First-principles data

SrSeO$_4$ (I4$_1$/a, no. 88), -0.75% equibiaxial strain in (001) by r2SCAN meta-GGA -> volume per atom 13.8 Å3/atom; vs expt.: unstrained SrSeO4 (P21/c): volume = 14.52 Å³/atom (diffraction)
PtAg$_3$ (C2/m, no. 12) by HSE06 hybrid DFT -> frequency of the lowest Γ-point optical mode (negative values denote imaginary frequencies) 74.78 cm-1
InGaTe$_3$ (P2$_1$/m, no. 11) by HSE06+D3(BJ) -> calculated band gap E$_g$ 0.48 eV
ZrGeSb (P4/nmm, no. 129) by r2SCAN meta-GGA -> volume per atom 21.2 Å3/atom
Co$_4$AlIn$_2$Ge (Pmmm, no. 47), +4.5% equibiaxial strain in (001) by GGA-PBEsol (remark: without LO-TO splitting) -> highest optical phonon frequency at Γ 281 cm-1
NaAlO2 (I-42d) by M06-SX -> calculated direct band gap 6.473 eV
ScZrP (P4/nmm, no. 129) by GGA-PBEsol -> frequency of the lowest Γ-point optical mode (negative values denote imaginary frequencies) 137.4 cm-1, ρ$_{ab}$ (phonon-limited, 300 K) 37.74 uOhm cm, ρ$_{ph}$(300 K) along c 83.23 uOhm cm, λ$_e$-ph 0.481, electronic mean free path ℓ at 300 K 3.186 nm
K$_2$AcLaS$_4$ (P2/m, no. 10) by r²SCAN+D3(BJ) -> calculated band gap E$_g$ 3.07 eV
CuAlSn$_2$O$_6$ (R3, no. 146), pressure: 4 GPa by DFT-LDA -> volume per atom 10.4 Å3/atom
NbPtSi (P4/nmm, no. 129) by GGA-PBEsol -> resistivity–mean free path product in the basal plane 20.09 10⁻¹⁶ Ω m², ρ × λ parallel to the c axis 10.07 10⁻¹⁶ Ω m², isotropic Poisson ratio (VRH) 0.312, aggregate compressional wave velocity V$_P$ 5.615 km/s, transverse sound velocity v$_t$ of the polycrystalline aggregate 2.935 km/s, Debye temperature from elastic constants 393.7 K
ZrNbC (R3m, no. 160) by DFT-LDA -> volume per atom 14.9 Å3/atom
BaAg$_2$GeSSe$_3$ (P1, no. 1), uniaxially strained by +1% along [100] by evGW0@r²SCAN -> calculated direct band gap 1.669 eV
TiPtAu (P4/nmm, no. 129) by GGA-PBEsol (remark: without LO-TO splitting) -> highest optical phonon frequency at Γ 266 cm-1
33R-SiC, -1% equibiaxial strain in (11-20) by HSE06 hybrid DFT -> calculated band gap E$_g$ 2.77 eV; vs expt.: unstrained SiC (33R, R3m): band gap = 3.0 eV
Be$_4$Se$_3$O (P-43m, no. 215), cell parameters taken from Be$_4$S$_3$O by HSE06 hybrid DFT -> calculated direct band gap 2.430 eV
NaBiZr$_2$O$_6$ (Imm2, no. 44) by SCAN+rVV10 -> E$_f$ -2.88 eV/atom
In$_5$GaP$_5$As (Pmm2, no. 25) by HSE06 hybrid DFT -> calculated band gap E$_g$ 1.22 eV
coloradoite (HgTe) by GGA-PBEsol -> volume per atom 34.6 Å3/atom; vs expt.: volume = 33.70 Å³/atom (diffraction)
Mg$_5$S$_4$Te (I-4m2, no. 119) by HSE06 hybrid DFT -> calculated band gap E$_g$ 2.52 eV
In$_4$GaSb$_5$ (Imm2, no. 44) by TPSSh -> calculated direct band gap 0.151 eV; vs expt.: Ga0.2In0.8Sb (alloy, F-43m): band gap = 0.23 eV (polycrystal, 300 K, electrical and optical)
RbTlSe (R3m), on the lattice of RbTlS by GGA-PBEsol (remark: without LO-TO splitting) -> highest optical phonon frequency at Γ 150 cm-1
Ta2W2Ru (Fmmm) by HSE06 hybrid DFT -> average DOS within approximately ±0.4 eV of the Fermi level 0.505 states/eV per atom
Ag$_7$Cu (Fmmm, no. 69) by r2SCAN meta-GGA -> E$_f$ 0.05 eV/atom
MgLaCuAu (R3m), on the lattice of MgLaPtAu by r2SCAN meta-GGA -> average DOS within approximately ±0.2 eV of the Fermi level 0.631 states/eV per atom, average Fermi velocity 5.094 10⁵ m/s, isotropically averaged Drude plasma energy 4.859 eV, intraband plasma energy for polarisation parallel to the basal plane 5.507 eV, c-axis Drude plasma frequency 3.189 eV, direction-averaged ρλ 12.34 10⁻¹⁶ Ω m²
Na$_2$HgSiS$_2$Se$_2$ (Fmm2, no. 42) by mTASK (remark: doubtful) -> hole eff. mass (directional harmonic avg.) 1.270 m_0
NbMnRuIr (F-43m, no. 216) by r2SCAN meta-GGA -> frequency of the lowest Γ-point optical mode (negative values denote imaginary frequencies) 179.9 cm-1
SrCu2SiS4 (I-42m) by PBEsol+D3+SOC -> calculated direct band gap 1.413 eV; vs expt.: SrCu2SiS4 (P31): smallest direct gap = 3.4 eV (powder, diffuse reflectance)
KAg$_2$PS$_4$ (I-42m, no. 121) by GGA-PBEsol (remark: without LO-TO splitting) -> highest optical phonon frequency at Γ 517 cm-1
MgZnPoTe (Cc, no. 9) by DSH -> calculated direct band gap 2.281 eV
HgCaC$_4$N$_4$S$_4$ (I-4, no. 82) by optB88-vdW -> E$_f$ -0.24 eV/atom
Sn$_2$Ge$_2$SSe$_3$ (Pm, no. 6), +2% equibiaxial strain in (001) by r²SCANh+SOC -> calculated band gap E$_g$ 1.47 eV
Al$_2$B$_2$PAs$_3$ (Cm, no. 8) by r2SCAN meta-GGA -> calculated direct band gap 0.746 eV